Computed values

Q: What does SevenNet-0 (machine-learned potential) give for Cu2Sb-type MnAlGe (P4/nmm)?
A: The volume per atom is 15 A^3/atom.
When MnAlGe (P4/nmm) is measured, the volume is 15.15 Å³/atom (diffraction).

Q: What does r²SCAN give for ordered Sr$_{0.25}$Ca$_{0.75}$S (P4/mmm) ([110] axis strained uniaxially by +0.75%)?
A: The volume per atom is 24 A^3/atom.

Q: What does MS-PBEl give for AgSr$_2$ (Pnnm)?
A: The volume per atom is 45 A^3/atom.

Q: What does CAM-B3LYP give for Cl$_2$I$_4$SnZr (P$\bar{1}$)?
A: The volume per atom is 40 A^3/atom.

Task: estimate the r²SCAN result for Cl$_6$Na$_2$PbSr (R3).
Answer: volume per atom 29 A^3/atom

Q: What does vdW-DF2 give for Al$_2$Ge$_2$Y (P$\bar{3}$m1)?
A: The volume per atom is 23 A^3/atom.
Experiment gives it a volume of 20.52 Å³/atom (diffraction).

Task: estimate the r²SCAN result for B$_4$Pt$_3$Rh (C222).
Answer: volume per atom 14 A^3/atom

Q: What does PET-MAD-S 1.6 (machine-learned potential) give for ordered Mg$_{0.25}$Zn$_{0.75}$Se (R3m)?
A: The volume per atom is 24 A^3/atom.

Q: What does BLYP give for BaLiSi (P6$_3$/mmc)?
A: The volume per atom is 31 A^3/atom.

Task: estimate the DFT-LDA result for AgIrZn$_2$ (I$\bar{4}$m2).
Answer: volume per atom 14 A^3/atom

Task: estimate the PET-OMat-S (machine-learned potential) result for ZnTe (F-43m) (-1.2% uniaxial strain along [001]).
Answer: volume per atom 29 A^3/atom
When unstrained ZnTe (F-43m) is measured, the volume is 28.22 Å³/atom (diffraction).

Q: What does HSE give for AgCuFe$_2$O$_4$ (P$\bar{6}$m2) (remark: doubtful: the run may have ended in a false, metastable or unconverged electronic or spin state)?
A: The volume per atom is 11 A^3/atom.

Task: estimate the GGA-PBEsol result for Cd4Zn2STe5 (P3m1).
Answer: volume per atom 30 A^3/atom

Task: estimate the r²SCAN result for Ge4SiC3 (P3m1).
Answer: volume per atom 15 A^3/atom

Task: estimate the GGA-PBEsol result for BBiCa$_3$O$_3$ (P6$_3$/mmc).
Answer: volume per atom 18 A^3/atom

Q: What does PBEsol+U give for Ag$_6$S$_2$Se (I4/mmm)?
A: The volume per atom is 19 A^3/atom.